First-principles data

Task: estimate the r2SCAN+rVV10 result for AlGeTe<sub>3</sub> (R-3, rhombohedral).
Answer: shear modulus 18 GPa and Young's modulus 45 GPa

Q: What does DFT-r2SCAN give for TiNiAu (I4mm, tetragonal)?
A: The shear modulus is 64 GPa and the Young's modulus is 173 GPa.

Task: estimate the DFT-r2SCAN result for Ag2GaAlS4 (I-4).
Answer: shear modulus 20 GPa and Young's modulus 55 GPa

Task: estimate the DFT-r2SCAN result for Ti<sub>6</sub>InSb (Amm2, orthorhombic).
Answer: shear modulus 49 GPa and Young's modulus 129 GPa

Q: What does DFT-r2SCAN give for Ba<sub>2</sub>InTaO<sub>6</sub> (Fm-3m, cubic)?
A: The shear modulus is 89 GPa and the Young's modulus is 226 GPa.

Task: estimate the r2SCAN+rVV10 result for HgGa<sub>4</sub>Sb<sub>4</sub>Te (R3m, rhombohedral).
Answer: shear modulus 29 GPa and Young's modulus 74 GPa

Task: estimate the DFT-r2SCAN result for L21 ScCu<sub>2</sub>Al.
Answer: shear modulus 57 GPa and Young's modulus 148 GPa

Task: estimate the DFT-r2SCAN result for AgBC4N4 (P-43m).
Answer: shear modulus 3 GPa and Young's modulus 9 GPa

Q: What does DFT-r2SCAN give for Pm<sub>2</sub>YSi<sub>2</sub> (P4/mbm, tetragonal)?
A: The shear modulus is 53 GPa and the Young's modulus is 128 GPa.

Task: estimate the DFT-r2SCAN result for MgZnS2 (P-4m2).
Answer: shear modulus 27 GPa and Young's modulus 70 GPa

Q: What does DFT-r2SCAN give for MnFe<sub>4</sub>Ga (P-1, triclinic)?
A: The shear modulus is 67 GPa and the Young's modulus is 172 GPa.

Q: What does r2SCAN+rVV10 give for Lu<sub>3</sub>BC<sub>3</sub> (Cmcm, orthorhombic)?
A: The shear modulus is 63 GPa and the Young's modulus is 163 GPa.

Task: estimate the DFT-r2SCAN result for Ni4SnAs3 (P-6m2).
Answer: shear modulus 53 GPa and Young's modulus 141 GPa

Q: What does DFT-r2SCAN give for TaIr (Pmma, orthorhombic)?
A: The shear modulus is 93 GPa and the Young's modulus is 253 GPa.

Q: What does DFT-r2SCAN give for Zr<sub>3</sub>Te (I-4, tetragonal)?
A: The shear modulus is 43 GPa and the Young's modulus is 114 GPa.

Q: What does DFT-r2SCAN give for NbWNi<sub>6</sub> (Pmm2, orthorhombic)?
A: The shear modulus is 96 GPa and the Young's modulus is 255 GPa.

Q: What does DFT-r2SCAN give for Y<sub>7</sub>Rh<sub>3</sub> (P6<sub>3</sub>mc, hexagonal)?
A: The shear modulus is 23 GPa and the Young's modulus is 60 GPa.

Q: What does DFT-r2SCAN give for AcCu<sub>2</sub>Al<sub>5</sub> (Immm, orthorhombic)?
A: The shear modulus is 65 GPa and the Young's modulus is 158 GPa.

Q: What does DFT-r2SCAN give for CoGa<sub>2</sub>Al<sub>6</sub> (P-62m, hexagonal)?
A: The shear modulus is 44 GPa and the Young's modulus is 113 GPa.

Q: What does DFT-r2SCAN give for B2 MnNi?
A: The shear modulus is 70 GPa and the Young's modulus is 183 GPa.

Q: What does DFT-r2SCAN give for Er2AlSi3 (Pnma)?
A: The shear modulus is 48 GPa and the Young's modulus is 121 GPa.

Task: estimate the DFT-r2SCAN result for Lu<sub>5</sub>Ge<sub>3</sub> (P6<sub>3</sub>/mcm, hexagonal).
Answer: shear modulus 65 GPa and Young's modulus 155 GPa

Task: estimate the DFT-r2SCAN result for ordered Ta<sub>0.5</sub>Nb<sub>0.5</sub>O<sub>2</sub> (C2/m, monoclinic).
Answer: shear modulus 64 GPa and Young's modulus 172 GPa

Task: estimate the DFT-r2SCAN result for Zn<sub>2</sub>SnSiN<sub>4</sub> (Pmn2<sub>1</sub>, orthorhombic).
Answer: shear modulus 93 GPa and Young's modulus 237 GPa

Q: What does DFT-r2SCAN give for AlF3 (P4/nmm)?
A: The shear modulus is 78 GPa and the Young's modulus is 191 GPa.

Task: estimate the DFT-r2SCAN result for Sr<sub>2</sub>LaAu<sub>6</sub> (P6/mmm, hexagonal).
Answer: shear modulus 17 GPa and Young's modulus 47 GPa

Task: estimate the DFT-r2SCAN result for Sc<sub>3</sub>GeN<sub>2</sub> (P6<sub>3</sub>/mmc, hexagonal).
Answer: shear modulus 109 GPa and Young's modulus 263 GPa

Q: What does DFT-r2SCAN give for Ga<sub>8</sub>BiAs<sub>7</sub> (F-43m, cubic)?
A: The shear modulus is 43 GPa and the Young's modulus is 107 GPa.

Q: What does DFT-r2SCAN give for Y2Fe2C3 (C2/m)?
A: The shear modulus is 66 GPa and the Young's modulus is 170 GPa.

Q: What does r2SCAN+rVV10 give for La<sub>2</sub>SnSe (R-3m, rhombohedral)?
A: The shear modulus is 28 GPa and the Young's modulus is 71 GPa.

Task: estimate the r2SCAN+rVV10 result for Ti3AlC2 (P63/mmc).
Answer: shear modulus 141 GPa and Young's modulus 332 GPa
Experimentally, it has a shear modulus of 124 GPa and a Young's modulus of 297.5 GPa (295 K, pulse-echo ultrasound).

Q: What does DFT-r2SCAN give for Zr<sub>2</sub>Si (I4/mcm, tetragonal)?
A: The shear modulus is 96 GPa and the Young's modulus is 232 GPa.